DFT results

lithium metasilicate [Cmc2_1] / HSEsol / lattice constant a: 9.310 Å / lattice constant b: 5.336 Å / lattice constant c: 4.628 Å; vs lab value: a = 9.394, b = 5.404, c = 4.649 Å (298 K, diffraction, on the paper's own axes)
Th3P4-type La3Se4 / rev-vdW-DF2 / lattice constant a: 9.036 Å; vs lab value: a = 9.048 Å (diffraction)
orthorhombic copper monotelluride / r2SCAN+rVV10 / lattice constant a: 3.239 Å / lattice constant b: 3.970 Å / lattice constant c: 7.064 Å; vs lab value: a = 3.149, b = 4.086, c = 6.946 Å (on the paper's own axes)
calcite-type cadmium carbonate / RPBE / lattice constant a: 5.048 Å / lattice constant c: 17.098 Å; vs lab value: a = 4.92, c = 16.298 Å (calcite type (otavite), 299 K, X-ray diffraction)
diplatinum silicide [I4/mmm] / PBE / lattice constant a: 3.973 Å / lattice constant c: 6.006 Å; vs lab value: a = 3.948, c = 5.963 Å (diffraction)
cerium phosphate [P2_1/c] / HSE06 / lattice constant a: 6.463 Å / lattice constant b: 7.052 Å / lattice constant c: 8.203 Å / cell angle β: 125.90 degrees; vs lab value: b = 7.025 Å (powder X-ray diffraction, on the paper's own axes)
dinickel phosphide [P-62m] / RPBE / lattice constant a: 5.915 Å / lattice constant c: 3.406 Å; vs lab value: a = 5.85, c = 3.37 Å (Fe2P type)
thorium oxysulfide [P4/nmm] / revPBE / lattice constant a: 3.995 Å / lattice constant c: 6.827 Å; vs lab value: a = 3.963, c = 6.746 Å (PbFCl type)
CsCl-type ruthenium aluminide / vdW-DF-cx / lattice constant a: 2.982 Å; vs lab value: a = 2.992 Å (quoted from Fleischer et al.)
indium hydroxide [R-3] / rVV10 / lattice constant a: 11.444 Å / lattice constant c: 6.930 Å
NaCl-type cerium nitride / PBE+D3 / lattice constant a: 5.009 Å; vs lab value: a = 5.021 Å (B1)
AlB2-type manganese diboride [P6/mmm] / r2SCAN+D3 / lattice constant a: 2.995 Å / lattice constant c: 2.998 Å; vs lab value: a = 3.007, c = 3.037 Å (AlB2 type)
cotunnite-type lead bromide / r2SCANh / lattice constant a: 8.144 Å / lattice constant b: 4.739 Å / lattice constant c: 9.805 Å; vs lab value: a = 8.059, b = 4.732, c = 9.54 Å (diffraction, on the paper's own axes)
Ti4Ni2O [Fd-3m] / vdW-DF-cx / lattice constant a: 11.202 Å; vs lab value: a = 11.3 Å (E9_3)
CoP2 [P21/c] / PBE0 / lattice constant a: 5.496 Å / lattice constant b: 5.508 Å / lattice constant c: 5.555 Å / cell angle β: 115.63 degrees; vs lab value: a = 5.55, b = 5.54, c = 5.61 Å (powder, on the paper's own axes)
C15 TaCo2 [Fd-3m] / optB86b-vdW / lattice constant a: 6.677 Å; vs lab value: a = 6.72 Å (β, C15 Cu2Mg type, high-temperature phase)
B2 PdAl [Pm-3m] / LAK / lattice constant a: 3.088 Å; vs lab value: a = 3.036 Å (CsCl type, high-temperature form)
K3B6O10Br [R3m] / PBE+D3 / lattice constant a: 10.151 Å / lattice constant c: 8.880 Å; vs lab value: a = 10.115, c = 8.859 Å (single crystal)
Bi4Ge3O12 [I-43d] / AM05 / lattice constant a: 10.568 Å; vs lab value: a = 10.52 Å
calomel (mercurous chloride) / HSEsol / lattice constant a: 4.477 Å / lattice constant c: 10.945 Å; vs lab value: a = 4.45, c = 10.89 Å (calomel, tetragonal)
dicopper tin trisulfide [Cc] / vdW-DF-cx / lattice constant a: 6.624 Å / lattice constant b: 11.467 Å / lattice constant c: 6.653 Å / cell angle β: 109.68 degrees; vs lab value: a = 6.66, b = 11.54, c = 6.66 Å (powder, XRD, on the paper's own axes)
rocksalt tantalum carbide [Fm-3m] / r2SCAN+D4 / lattice constant a: 4.456 Å; vs lab value: a = 4.441 Å (fcc, 298 K)
potassium hydroxide [P2_1/c] / r2SCAN / lattice constant a: 5.596 Å / lattice constant b: 3.965 Å / lattice constant c: 7.840 Å / cell angle β: 110.85 degrees; vs lab value: a = 5.947 Å (77 K, neutron powder diffraction, on the paper's own axes)
Cu2ZnSnS4 [I-4] / OFR2 / lattice constant a: 5.387 Å / lattice constant c: 10.778 Å; vs lab value: a = 5.427, c = 10.854 Å (kesterite)